Relaxed structures from a DFT study of Er on Ce's site in CeO2 (Fm-3m)

They can include metastable forms and reference structures, such as a clean host or a free molecule. Learned potentials proposed many of the starting structures, and made any amorphous part.

A periodic cell (Ce19ErO40, charge +1), relaxed in HSE06 with forces of up to 0.19 eV/Å left:
60
Lattice="-2.7188 5.4377 8.1565 8.1565 5.4377 2.7188 -8.1565 5.4377 -2.7188" pbc="T T T"
O -4.086 6.839 -1.338
Ce -2.691 2.676 -0.015
Ce -5.373 5.346 0.001
Ce 0.019 5.438 0.017
Ce -2.733 8.123 0.034
Er -0.187 10.668 0.003
O 1.357 1.352 0.702
O -6.804 6.787 1.041
O -4.074 4.058 1.342
O -1.365 4.057 1.337
O 1.359 6.798 1.35
O 1.381 4.075 1.389
O 4.102 4.151 1.38
O -4.079 6.762 1.377
O -1.436 9.426 1.386
O -4.121 9.502 1.367
O 1.341 9.502 1.414
O -1.344 6.753 1.487
Ce -0.09 2.769 2.706
Ce -2.729 5.44 2.748
Ce 2.712 5.46 2.721
Ce -5.43 8.162 2.679
Ce -2.712 10.879 2.715
Ce 0.015 8.164 2.753
O -1.345 4.087 4.033
O -9.519 9.509 4.041
O 1.33 4.073 4.12
O -4.076 6.837 4.062
O 1.37 6.783 4.057
O 4.086 6.788 4.063
O 6.795 6.763 4.118
O -4.078 9.529 4.088
O -1.36 9.544 4.063
O 1.376 9.503 4.115
O -6.784 9.553 4.095
O -4.086 12.247 4.096
O -1.361 12.262 4.112
O -1.355 6.809 4.38
Ce 0.061 5.373 5.447
Ce -2.783 8.231 5.434
Ce 2.739 8.151 5.435
Ce -5.44 10.906 5.447
Ce -0.013 10.897 5.394
Ce -2.728 13.599 5.46
O 1.348 12.284 6.658
O -4.076 6.778 6.762
O 1.358 6.851 6.772
O -6.784 9.536 6.793
O -4.068 9.505 6.791
O -1.314 9.531 6.764
O 4.112 9.544 6.777
O 1.425 9.592 6.8
O -1.364 12.233 6.814
O -4.08 12.191 6.858
O -1.365 6.799 7.386
Ce 2.764 10.927 8.146
Ce -0.029 13.615 8.142
Ce 0.17 8.344 8.151
O 4.021 9.43 9.476
O 1.357 12.276 9.465

A periodic cell (Ce19ErO40, net moment 1 μB), relaxed in HSE06 with forces of up to 0.11 eV/Å left:
60
Lattice="-2.7188 5.4377 8.1565 8.1565 5.4377 2.7188 -8.1565 5.4377 -2.7188" pbc="T T T"
O -4.217 4.079 -1.359
O -6.759 6.826 -1.339
Ce -2.731 2.717 0.007
Ce -0.003 5.44 0.019
Ce -5.447 5.486 0.033
Ce -2.691 8.145 -0.044
O -4.092 6.807 1.346
O -4.063 4.089 1.367
O -1.351 4.088 1.355
O 1.356 4.09 1.363
O 4.069 4.074 1.37
O -6.793 6.783 1.373
O -1.372 6.797 1.365
O 1.375 6.791 1.38
O 4.079 6.789 1.365
O -3.926 9.525 1.366
O -1.151 9.515 1.376
O 1.17 9.515 1.373
Ce 0.014 2.711 2.7
Ce -2.715 5.435 2.714
Ce 2.744 5.432 2.719
Ce -5.405 8.164 2.728
Ce 0.005 8.085 2.797
Ce -2.692 10.929 2.752
O -1.335 4.069 4.07
O 1.433 4.064 4.083
O -4.078 6.806 4.06
O -1.363 6.775 4.084
O 1.362 6.774 4.107
O 4.067 6.806 4.087
O 6.767 6.828 4.096
O -9.485 9.514 4.061
O -6.781 9.508 4.081
O -4.08 9.531 4.086
O -1.363 9.508 4.098
O 1.377 9.503 4.098
O -1.345 12.229 4.093
O -4.057 12.251 4.083
Ce -2.73 8.163 5.447
Ce 2.728 8.16 5.449
Ce -5.447 10.877 5.433
Ce 0.006 10.864 5.449
Ce 0.003 5.424 5.463
Ce -2.709 13.629 5.455
O -4.096 6.845 6.767
O -1.33 6.84 6.773
O 1.379 6.788 6.817
O -4.137 9.54 6.803
O -1.385 9.537 6.81
O 1.358 9.516 6.806
O 4.088 9.526 6.793
O -6.762 12.238 6.805
O -4.063 12.249 6.801
O -1.354 12.24 6.81
O 1.355 12.238 6.806
Er -2.718 5.532 8.075
Ce -0.01 13.569 8.121
Ce -0.01 8.153 8.161
Ce 2.728 10.885 8.172
O 4.058 9.524 9.498

A periodic cell (Ce19ErO40, charge -1), relaxed in HSE06 with forces of up to 0.11 eV/Å left:
60
Lattice="-2.7188 5.4377 8.1565 8.1565 5.4377 2.7188 -8.1565 5.4377 -2.7188" pbc="T T T"
O -6.782 6.81 -1.346
Er 0.001 0.001 0.001
Ce -2.704 2.702 -0.002
Ce -5.45 5.438 -0.017
Ce 0 5.438 0.001
Ce -2.704 8.175 -0.001
O -4.078 4.076 1.355
O -1.359 4.082 1.354
O 1.354 4.082 1.36
O 4.07 4.082 1.366
O -6.796 6.795 1.367
O -4.078 6.8 1.355
O -1.359 6.795 1.353
O 1.354 6.794 1.36
O 4.07 6.796 1.366
O -4.084 9.519 1.36
O -1.371 9.505 1.375
O 1.374 9.504 1.373
Ce -0.001 2.701 2.706
Ce -2.72 5.439 2.713
Ce 2.713 5.438 2.723
Ce -5.436 8.158 2.719
Ce -0.001 8.175 2.706
Ce -2.7 10.876 2.707
O -1.364 4.081 4.07
O 1.355 4.076 4.08
O -4.076 6.796 4.071
O -1.364 6.795 4.07
O 1.355 6.801 4.079
O 4.073 6.795 4.078
O 6.785 6.812 4.093
O -9.502 9.504 4.065
O -6.788 9.519 4.079
O -4.072 9.515 4.079
O -1.353 9.518 4.088
O 1.36 9.52 4.087
O -4.072 12.238 4.078
O -1.353 12.233 4.088
Ce 2.719 8.157 5.438
Ce -5.431 10.876 5.436
Ce 0.003 10.876 5.444
Ce -0.016 5.439 5.452
Ce -2.716 8.139 5.453
Ce -2.716 13.613 5.452
O -4.092 6.81 6.785
O -1.346 6.811 6.783
O 1.368 6.795 6.798
O -6.787 9.519 6.792
O -4.071 9.52 6.796
O -1.357 9.52 6.805
O 1.361 9.514 6.803
O 4.079 9.52 6.79
O -6.786 12.235 6.792
O -4.071 12.232 6.797
O -1.358 12.232 6.805
O 1.36 12.238 6.803
Ce -0.012 8.138 8.159
Ce 2.733 10.877 8.175
Ce -0.012 13.615 8.16
O 4.065 9.504 9.503

A periodic cell (Ce19ErO40, net moment 1 μB), relaxed in HSE06 with forces of up to 0.13 eV/Å left:
60
Lattice="-2.7188 5.4377 8.1565 8.1565 5.4377 2.7188 -8.1565 5.4377 -2.7188" pbc="T T T"
O -7.001 6.806 -1.35
O -4.227 6.8 -1.362
Ce -2.694 2.738 -0.053
Ce -5.457 5.396 0.028
Ce -0.009 5.437 0.012
Ce -2.738 8.166 0.002
O -4.1 4.076 1.339
O -1.378 4.086 1.364
O 1.372 4.092 1.379
O 4.077 4.093 1.359
O -6.784 6.817 1.372
O -4.07 6.791 1.361
O -1.356 6.793 1.351
O 1.349 6.793 1.36
O 4.061 6.81 1.363
O -4.097 9.511 1.367
O -1.395 9.486 1.369
O 1.392 9.493 1.373
Ce -2.722 5.447 2.708
Ce 2.743 5.448 2.715
Ce -5.435 8.153 2.727
Ce 0.008 8.172 2.698
Ce -2.697 10.825 2.749
Ce -0.001 2.798 2.794
O -9.491 9.474 4.044
O -1.369 4.108 4.083
O 1.355 4.106 4.106
O -4.07 6.792 4.071
O -1.336 6.811 4.065
O 1.432 6.816 4.073
O 4.235 6.792 4.077
O 7.004 6.802 4.088
O -6.782 9.529 4.093
O -4.064 9.506 4.078
O -1.353 9.525 4.09
O 1.357 9.532 4.09
O -4.085 12.219 4.08
O -1.369 12.25 4.092
Ce 2.747 8.151 5.44
Ce -5.455 10.882 5.43
Ce -0.001 10.891 5.442
Ce -2.737 13.589 5.441
Ce -0.001 5.46 5.462
Ce -2.711 8.127 5.454
O -4.107 6.798 6.771
O -1.331 6.805 6.774
O 1.37 6.813 6.796
O -6.77 9.518 6.801
O -4.069 9.51 6.793
O -1.356 9.516 6.806
O 1.352 9.516 6.798
O 4.073 9.51 6.773
O -4.144 12.215 6.804
O -1.391 12.216 6.805
O 1.35 12.239 6.8
Ce -0.018 8.185 8.118
Er -2.721 16.217 8.068
Ce 2.724 10.874 8.166
Ce -0.016 13.604 8.153
O 4.056 9.471 9.475

A periodic cell (Ce19ErO40, charge +3), relaxed in HSE06 with forces of up to 0.17 eV/Å left:
60
Lattice="-2.7188 5.4377 8.1565 8.1565 5.4377 2.7188 -8.1565 5.4377 -2.7188" pbc="T T T"
O -4.062 4.103 -1.345
O -4.271 6.847 -1.342
Ce -2.637 2.711 -0.026
Ce 0.008 5.452 0.013
Ce -2.777 8.088 0.044
Er -0.219 10.485 0.012
Ce -5.373 5.3 0.079
O 1.225 1.355 0.627
O -6.821 6.78 1.096
O -1.361 4.057 1.338
O 1.416 6.8 1.349
O -4.066 4.032 1.366
O 1.391 4.061 1.377
O 4.12 4.181 1.374
O -4.064 6.739 1.386
O -1.485 9.38 1.395
O -4.143 9.487 1.351
O 1.337 9.515 1.423
O -1.313 6.735 1.475
Ce 2.755 5.478 2.719
Ce -5.447 8.158 2.682
Ce -2.732 10.859 2.71
Ce -0.081 2.8 2.765
Ce -2.705 5.442 2.751
Ce 0.033 8.136 2.762
O -1.34 4.094 4.048
O -1.356 9.569 4.046
O 1.331 4.076 4.107
O 1.433 6.773 4.064
O 4.191 6.772 4.068
O 6.992 6.766 4.064
O -4.086 6.863 4.077
O -9.51 9.524 4.052
O 1.374 9.485 4.137
O -6.773 9.554 4.095
O -4.07 9.563 4.053
O -4.178 12.264 4.097
O -1.416 12.272 4.076
O -1.327 6.828 4.333
Ce 0.077 5.359 5.397
Ce 2.751 8.154 5.435
Ce -2.772 8.292 5.353
Ce -0.018 10.929 5.381
Ce -2.754 13.58 5.449
Ce -5.5 10.899 5.459
O 1.325 12.295 6.668
O -3.858 6.779 6.794
O 1.176 6.863 6.791
O -4.073 9.504 6.768
O -1.298 9.51 6.757
O 1.464 9.629 6.813
O 4.131 9.56 6.783
O -1.406 12.233 6.796
O -4.171 12.171 6.864
O -1.499 6.788 7.51
Ce 2.808 10.939 8.129
Ce -0.006 13.61 8.137
Ce 0.203 8.471 8.151
O 3.997 9.391 9.462
O 1.484 12.29 9.456

A periodic cell (Ce19ErO40, charge +3), relaxed in HSE06 with forces of up to 0.17 eV/Å left:
60
Lattice="-2.7188 5.4377 8.1565 8.1565 5.4377 2.7188 -8.1565 5.4377 -2.7188" pbc="T T T"
O -4.083 4.121 -1.353
O -4.155 6.86 -1.316
Ce -2.746 2.76 -0.032
Ce -0.001 5.447 0.006
Ce -2.753 8.09 0.048
Er -0.166 10.486 0
Ce -5.385 5.333 0.068
O 1.365 1.306 0.643
O -6.811 6.801 1.072
O 1.378 6.78 1.316
O 1.387 4.041 1.381
O -4.091 4.068 1.353
O -1.373 4.066 1.354
O 4.12 4.185 1.38
O -4.077 6.758 1.437
O -1.466 9.396 1.399
O -4.141 9.502 1.358
O 1.342 9.49 1.433
O -1.337 6.744 1.491
Ce -0.057 2.847 2.746
Ce 2.732 5.484 2.71
Ce -5.445 8.159 2.702
Ce -2.778 10.832 2.698
Ce -2.714 5.447 2.773
Ce 0.017 8.14 2.759
O 6.896 6.76 3.91
O -1.39 12.271 3.95
O 1.396 6.78 4.047
O -9.501 9.495 4.042
O -1.327 4.1 4.051
O 1.329 4.084 4.106
O 4.121 6.796 4.071
O -4.071 9.542 4.058
O 1.355 9.505 4.136
O -6.774 9.559 4.089
O -1.382 9.558 4.064
O -4.129 12.242 4.1
O -4.084 6.848 4.176
O -1.343 6.826 4.376
Ce 0.085 5.37 5.414
Ce 2.738 8.154 5.442
Ce -2.763 8.3 5.394
Ce -0.02 10.92 5.364
Ce -2.742 13.573 5.423
Ce -5.472 10.92 5.46
O -1.388 12.21 6.734
O 1.332 12.292 6.651
O 1.295 6.874 6.78
O -4.084 9.516 6.764
O -1.306 9.484 6.766
O 4.127 9.544 6.775
O 1.451 9.627 6.819
O -4.117 12.181 6.868
O -3.987 6.772 6.976
O -1.354 6.743 7.493
Ce -0.015 13.602 8.12
Ce 0.223 8.422 8.154
Ce 2.776 10.92 8.16
O 1.401 12.3 9.445
O 4.016 9.394 9.451

A periodic cell (Ce19ErO40, charge +2, net moment 1 μB), relaxed in DD-RSH-CAM with forces of up to 0.16 eV/Å left:
60
Lattice="-2.7188 5.4377 8.1565 8.1565 5.4377 2.7188 -8.1565 5.4377 -2.7188" pbc="T T T"
O -4.065 4.097 -1.351
O -4.145 6.839 -1.341
Ce -2.662 2.679 -0.03
Ce 0.011 5.438 0.018
Ce -2.751 8.101 0.044
Er -0.238 10.597 0.009
Ce -5.358 5.302 0.077
O 1.348 1.343 0.651
O -6.81 6.788 1.063
O -1.364 4.057 1.334
O 1.378 6.792 1.347
O -4.136 9.5 1.349
O 1.392 4.042 1.376
O -4.07 4.062 1.358
O 4.122 4.17 1.374
O -4.071 6.752 1.384
O -1.466 9.405 1.39
O 1.338 9.512 1.428
O -1.334 6.747 1.486
Ce -2.717 5.434 2.749
Ce 2.735 5.475 2.712
Ce -5.438 8.168 2.676
Ce -2.724 10.883 2.697
Ce -0.118 2.779 2.753
Ce 0.024 8.156 2.752
O -1.334 4.076 4.032
O -4.08 6.846 4.045
O -9.514 9.524 4.041
O -1.364 9.554 4.045
O 1.32 4.084 4.116
O 1.392 6.777 4.051
O 4.109 6.792 4.062
O 6.833 6.766 4.119
O -4.079 9.531 4.069
O 1.374 9.493 4.135
O -6.779 9.555 4.095
O -4.121 12.25 4.097
O -1.385 12.26 4.111
O -1.352 6.806 4.371
Ce 0.088 5.356 5.4
Ce 2.746 8.145 5.442
Ce -2.808 8.279 5.353
Ce -0.023 10.908 5.391
Ce -5.47 10.905 5.46
Ce -2.746 13.588 5.467
O 1.337 12.294 6.654
O -4.023 6.792 6.754
O 1.298 6.865 6.772
O -4.071 9.518 6.777
O -1.3 9.493 6.758
O 4.13 9.547 6.787
O 1.45 9.612 6.81
O -1.382 12.227 6.813
O -4.11 12.193 6.863
O -1.374 6.78 7.504
Ce 2.798 10.954 8.135
Ce -0.022 13.616 8.137
Ce 0.238 8.432 8.154
O 4.005 9.416 9.47
O 1.395 12.277 9.46

A periodic cell (Ce19ErO40, charge +1), relaxed in DD-RSH-CAM:
60
Lattice="-2.7188 5.4377 8.1565 8.1565 5.4377 2.7188 -8.1565 5.4377 -2.7188" pbc="T T T"
O -4.087 6.826 -1.333
Ce -2.69 2.683 -0.019
Ce -5.374 5.341 0.019
Ce 0.016 5.445 0.019
Ce -2.731 8.129 0.033
Er -0.174 10.683 -0.001
O 1.362 1.358 0.694
O -6.799 6.798 1.039
O -4.078 4.083 1.342
O -1.368 4.062 1.329
O 1.361 6.791 1.348
O 1.377 4.072 1.396
O 4.108 4.146 1.383
O -4.074 6.776 1.383
O -1.437 9.435 1.382
O -4.121 9.512 1.362
O 1.35 9.485 1.425
O -1.345 6.761 1.488
Ce -0.097 2.77 2.714
Ce -2.724 5.436 2.746
Ce 2.716 5.466 2.717
Ce -5.429 8.167 2.683
Ce 0.017 8.163 2.748
Ce -2.716 10.875 2.706
O -1.338 4.074 4.024
O -9.508 9.498 4.03
O 1.326 4.088 4.134
O -4.077 6.822 4.054
O 1.371 6.788 4.051
O 4.085 6.802 4.062
O 6.786 6.779 4.128
O -6.781 9.545 4.107
O -4.076 9.509 4.09
O -1.364 9.536 4.053
O 1.368 9.507 4.123
O -4.088 12.234 4.095
O -1.365 12.248 4.112
O -1.362 6.797 4.386
Ce 0.068 5.371 5.449
Ce -2.793 8.234 5.421
Ce 2.736 8.152 5.436
Ce -0.021 10.894 5.398
Ce -5.446 10.9 5.455
Ce -2.728 13.589 5.46
O 1.346 12.278 6.652
O -4.088 6.797 6.758
O 1.361 6.846 6.768
O -6.785 9.528 6.798
O -4.071 9.516 6.79
O -1.316 9.535 6.761
O 4.117 9.53 6.776
O 1.426 9.586 6.805
O -1.368 12.234 6.818
O -4.079 12.203 6.859
O -1.357 6.808 7.383
Ce 2.77 10.919 8.141
Ce -0.028 13.606 8.142
Ce 0.173 8.343 8.155
O 4.023 9.44 9.466
O 1.36 12.263 9.462

A periodic cell (Ce19ErO40, net moment 1 μB), relaxed in DD-RSH-CAM:
60
Lattice="-2.7188 5.4377 8.1565 8.1565 5.4377 2.7188 -8.1565 5.4377 -2.7188" pbc="T T T"
O -4.204 4.081 -1.36
O -6.752 6.827 -1.339
Ce -2.708 8.123 -0.066
Ce -2.725 2.715 0.01
Ce -0.004 5.438 0.017
Ce -5.463 5.471 0.025
O -4.106 6.791 1.338
O -4.064 4.084 1.365
O -1.35 4.091 1.358
O 1.353 4.084 1.363
O 4.063 4.072 1.367
O -6.804 6.784 1.375
O -1.375 6.797 1.362
O 1.38 6.779 1.388
O 4.089 6.787 1.371
O -3.905 9.518 1.367
O -1.175 9.517 1.373
O 1.16 9.5 1.382
Ce 0.014 2.712 2.702
Ce -2.713 5.431 2.713
Ce 2.75 5.429 2.719
Ce -5.406 8.162 2.723
Ce 0.019 8.085 2.795
Ce -2.706 10.951 2.768
O -1.328 4.078 4.071
O 1.444 4.065 4.08
O -4.075 6.806 4.055
O -1.361 6.782 4.085
O 1.361 6.782 4.107
O 4.06 6.804 4.093
O 6.765 6.839 4.102
O -9.477 9.51 4.057
O -6.781 9.515 4.082
O -4.085 9.533 4.088
O -1.362 9.517 4.094
O 1.379 9.502 4.101
O -4.059 12.239 4.08
O -1.351 12.24 4.102
Ce -2.728 8.166 5.444
Ce -5.45 10.867 5.438
Ce 0.007 5.425 5.461
Ce 2.727 8.17 5.453
Ce 0.001 10.873 5.45
Ce -2.704 13.632 5.462
O -4.095 6.844 6.758
O -1.322 6.843 6.764
O 1.38 6.795 6.815
O -4.13 9.535 6.807
O -1.382 9.537 6.809
O 1.357 9.525 6.804
O 4.093 9.522 6.795
O -6.762 12.24 6.803
O -4.064 12.24 6.794
O -1.355 12.241 6.817
O 1.355 12.254 6.808
Er -2.703 5.537 8.076
Ce -0.015 13.575 8.133
Ce -0.014 8.159 8.155
Ce 2.732 10.883 8.17
O 4.05 9.509 9.491

A periodic cell (Ce19ErO40, charge -1), relaxed in DD-RSH-CAM:
60
Lattice="-2.7188 5.4377 8.1565 8.1565 5.4377 2.7188 -8.1565 5.4377 -2.7188" pbc="T T T"
O -6.772 6.818 -1.336
Er 0.001 0.001 0.001
Ce -2.704 2.703 -0.001
Ce -5.442 5.44 -0.017
Ce 0.001 5.439 0.001
Ce -2.705 8.175 -0.001
O -4.079 4.073 1.356
O -1.358 4.084 1.354
O 1.354 4.083 1.36
O 4.066 4.081 1.37
O -6.795 6.793 1.368
O -4.079 6.803 1.358
O -1.359 6.794 1.353
O 1.353 6.793 1.361
O 4.068 6.796 1.37
O -4.086 9.522 1.361
O -1.381 9.497 1.385
O 1.386 9.496 1.383
Ce -0.001 2.702 2.706
Ce -2.722 5.438 2.709
Ce 2.709 5.44 2.724
Ce -5.437 8.158 2.719
Ce 0 8.174 2.706
Ce -2.699 10.875 2.714
O -1.368 4.081 4.066
O 1.357 4.074 4.08
O -4.078 6.793 4.071
O -1.369 6.796 4.067
O 1.358 6.804 4.08
O 4.071 6.793 4.081
O 6.775 6.819 4.103
O -9.491 9.497 4.055
O -6.788 9.521 4.078
O -4.074 9.512 4.078
O -1.348 9.518 4.091
O 1.361 9.523 4.087
O -4.074 12.241 4.077
O -1.349 12.233 4.092
Ce -0.017 5.439 5.443
Ce 2.72 8.158 5.439
Ce -5.426 10.875 5.434
Ce 0.005 10.877 5.449
Ce -2.716 8.141 5.452
Ce -2.716 13.613 5.451
O -4.102 6.818 6.775
O -1.336 6.818 6.772
O 1.369 6.792 6.797
O -6.784 9.519 6.788
O -4.07 9.521 6.798
O -1.358 9.522 6.805
O 1.361 9.511 6.8
O 4.078 9.522 6.79
O -6.783 12.234 6.788
O -4.071 12.231 6.797
O -1.358 12.232 6.804
O 1.362 12.24 6.801
Ce -0.012 8.139 8.158
Ce 2.725 10.875 8.176
Ce -0.012 13.611 8.159
O 4.055 9.495 9.494

A periodic cell (Ce19ErO40, net moment 1 μB), relaxed in DD-RSH-CAM:
60
Lattice="-2.7188 5.4377 8.1565 8.1565 5.4377 2.7188 -8.1565 5.4377 -2.7188" pbc="T T T"
O -4.225 6.794 -1.366
O -6.996 6.816 -1.346
Ce -2.7 2.739 -0.058
Ce -5.455 5.393 0.031
Ce -0.01 5.444 0.01
Ce -2.734 8.164 0.004
O -4.11 4.084 1.338
O -1.38 4.085 1.361
O 1.372 4.097 1.376
O 4.083 4.088 1.361
O -6.782 6.813 1.375
O -4.066 6.794 1.362
O -1.354 6.789 1.353
O 1.347 6.795 1.358
O 4.059 6.801 1.363
O -4.101 9.514 1.362
O -1.401 9.478 1.375
O 1.399 9.489 1.38
Ce 2.739 5.447 2.713
Ce -2.721 5.45 2.71
Ce -5.435 8.155 2.725
Ce 0.007 8.165 2.698
Ce -2.703 10.823 2.749
Ce -0.002 2.795 2.794
O -9.482 9.476 4.045
O -1.373 4.102 4.081
O 1.352 4.1 4.104
O -4.071 6.799 4.07
O -1.337 6.804 4.066
O 1.435 6.813 4.075
O 4.229 6.8 4.082
O 6.999 6.808 4.093
O -6.78 9.523 4.095
O -4.061 9.521 4.072
O -1.353 9.523 4.088
O 1.348 9.53 4.091
O -4.087 12.228 4.082
O -1.369 12.244 4.093
Ce 2.742 8.155 5.442
Ce -5.451 10.88 5.431
Ce -0.005 10.887 5.443
Ce -2.734 13.593 5.442
Ce 0 5.453 5.459
Ce -2.71 8.131 5.45
O -4.114 6.807 6.765
O -1.327 6.813 6.766
O 1.373 6.802 6.795
O -6.761 9.511 6.805
O -4.062 9.511 6.791
O -1.358 9.519 6.805
O 1.347 9.505 6.804
O 4.074 9.516 6.773
O -4.144 12.22 6.802
O -1.391 12.222 6.807
O 1.351 12.233 6.798
Ce -0.011 8.186 8.112
Er -2.72 16.223 8.073
Ce 2.726 10.872 8.166
Ce -0.015 13.599 8.156
O 4.057 9.472 9.473

A periodic cell (Ce19ErO40, charge +3), relaxed in DD-RSH-CAM with forces of up to 0.18 eV/Å left:
60
Lattice="-2.7188 5.4377 8.1565 8.1565 5.4377 2.7188 -8.1565 5.4377 -2.7188" pbc="T T T"
O -4.059 4.093 -1.34
O -4.276 6.837 -1.344
Ce -2.627 2.711 -0.033
Ce 0.008 5.455 0.019
Ce -2.781 8.085 0.048
Er -0.225 10.476 0.014
Ce -5.368 5.292 0.092
O 1.2 1.367 0.609
O -6.815 6.791 1.097
O -1.367 4.064 1.34
O 1.423 6.796 1.344
O -4.149 9.491 1.348
O -4.07 4.038 1.362
O 1.394 4.056 1.379
O 4.123 4.17 1.376
O -4.059 6.742 1.391
O -1.499 9.38 1.395
O 1.335 9.51 1.437
O -1.305 6.741 1.475
Ce 2.76 5.482 2.717
Ce -5.449 8.16 2.68
Ce -2.734 10.853 2.707
Ce -0.088 2.805 2.769
Ce -2.7 5.44 2.751
Ce 0.038 8.135 2.765
O -1.335 4.078 4.044
O -1.352 9.556 4.04
O 1.327 4.091 4.114
O 1.44 6.783 4.061
O 4.196 6.777 4.068
O 6.995 6.778 4.068
O -4.089 6.858 4.07
O -9.5 9.522 4.051
O 1.373 9.495 4.149
O -6.761 9.551 4.097
O -4.062 9.556 4.051
O -4.181 12.258 4.102
O -1.418 12.259 4.077
O -1.333 6.812 4.334
Ce -2.775 8.301 5.337
Ce 0.085 5.356 5.397
Ce 2.757 8.151 5.437
Ce -0.026 10.93 5.381
Ce -5.503 10.899 5.469
Ce -2.758 13.576 5.451
O 1.317 12.295 6.664
O -3.856 6.794 6.787
O 1.167 6.863 6.79
O -4.072 9.515 6.764
O -1.288 9.508 6.753
O 1.473 9.621 6.82
O 4.139 9.554 6.779
O -1.415 12.235 6.8
O -4.172 12.182 6.87
O -1.528 6.804 7.516
Ce 2.813 10.938 8.123
Ce -0.004 13.607 8.133
Ce 0.218 8.477 8.153
O 3.99 9.399 9.451
O 1.49 12.277 9.457

A periodic cell (Ce19ErO40, charge +3), relaxed in DD-RSH-CAM with forces of up to 0.21 eV/Å left:
60
Lattice="-2.7188 5.4377 8.1565 8.1565 5.4377 2.7188 -8.1565 5.4377 -2.7188" pbc="T T T"
O -4.08 4.098 -1.348
O -4.156 6.844 -1.327
Ce -2.736 2.757 -0.062
Ce -0.002 5.446 0.008
Ce -2.754 8.096 0.05
Er -0.167 10.501 -0.024
Ce -5.384 5.328 0.076
O 1.355 1.321 0.618
O -6.798 6.818 1.09
O -4.093 4.076 1.341
O -1.37 4.067 1.348
O 1.375 6.783 1.306
O 1.399 4.045 1.398
O 4.129 4.175 1.389
O -4.067 6.758 1.418
O -1.474 9.415 1.387
O -4.151 9.498 1.366
O 1.338 9.494 1.438
O -1.331 6.755 1.49
Ce 2.746 5.498 2.705
Ce -5.456 8.138 2.7
Ce -2.806 10.798 2.722
Ce -0.042 2.882 2.784
Ce -2.714 5.449 2.763
Ce 0.02 8.151 2.751
O -1.389 12.25 3.935
O 1.406 6.8 4.037
O 6.938 6.762 4.026
O -9.497 9.496 4.038
O -1.321 4.095 4.055
O 1.328 4.105 4.12
O -4.091 6.837 4.132
O 4.146 6.795 4.069
O -4.076 9.52 4.061
O -1.393 9.533 4.064
O 1.356 9.517 4.14
O -6.773 9.558 4.101
O -4.138 12.224 4.108
O -1.349 6.809 4.386
Ce 0.097 5.38 5.419
Ce 2.746 8.156 5.44
Ce -2.791 8.273 5.395
Ce -0.03 10.911 5.369
Ce -2.749 13.567 5.417
Ce -5.485 10.917 5.472
O -1.401 12.212 6.723
O 1.316 12.293 6.66
O 1.297 6.878 6.773
O -4.093 9.524 6.765
O -1.308 9.484 6.768
O 4.136 9.53 6.762
O 1.459 9.625 6.821
O -4.017 6.788 6.929
O -4.121 12.188 6.877
O -1.357 6.759 7.479
Ce -0.024 13.596 8.114
Ce 0.233 8.438 8.154
Ce 2.798 10.93 8.169
O 4.024 9.397 9.436
O 1.395 12.29 9.454

A periodic cell (Ce19ErO40, atomic moments summing to 0.9 μB), relaxed in r2SCAN with forces of up to 0.11 eV/Å left:
60
Lattice="-2.7188 5.4377 8.1565 8.1565 5.4377 2.7188 -8.1565 5.4377 -2.7188" pbc="T T T"
O -4.196 4.08 -1.359
O -6.779 6.81 -1.357
O -4.054 6.798 -1.35
Ce -2.721 2.714 0.008
Ce -0.001 5.437 0.014
Ce -5.459 5.472 0.017
Ce -2.686 8.156 -0.033
O -4.087 6.805 1.347
O -4.071 4.089 1.363
O -1.353 4.087 1.359
O 1.359 4.087 1.363
O 4.077 4.073 1.37
O -6.796 6.786 1.369
O -1.366 6.802 1.369
O 1.372 6.795 1.383
O 4.082 6.793 1.366
O -3.941 9.523 1.368
O -1.177 9.53 1.359
O 1.186 9.525 1.358
Ce 0.011 2.712 2.703
Ce -2.719 5.432 2.715
Ce 2.744 5.43 2.723
Ce -5.412 8.16 2.724
Ce -2.682 10.92 2.739
Ce 0.004 8.101 2.784
O -1.336 4.073 4.075
O 1.426 4.065 4.08
O -4.075 6.808 4.067
O -1.365 6.777 4.091
O 1.365 6.777 4.105
O 4.076 6.802 4.089
O 6.789 6.818 4.079
O -9.502 9.529 4.076
O -6.787 9.508 4.084
O -4.076 9.535 4.084
O -1.358 9.508 4.089
O 1.374 9.501 4.088
O -4.061 12.245 4.083
O -1.345 12.232 4.091
Ce -5.444 10.878 5.438
Ce -0.001 5.425 5.462
Ce -2.726 8.159 5.454
Ce 2.732 8.16 5.451
Ce 0.006 10.87 5.452
Ce -2.709 13.629 5.454
O -4.082 6.829 6.781
O -1.346 6.825 6.786
O 1.371 6.791 6.815
O -4.125 9.535 6.806
O -1.377 9.533 6.808
O 1.358 9.514 6.802
O 4.088 9.527 6.8
O -4.063 12.248 6.802
O -1.357 12.243 6.81
O 1.356 12.242 6.804
Er -2.717 5.527 8.083
Ce -0.022 13.585 8.133
Ce -0.011 8.15 8.162
Ce 2.732 10.883 8.173
O 4.072 9.532 9.51
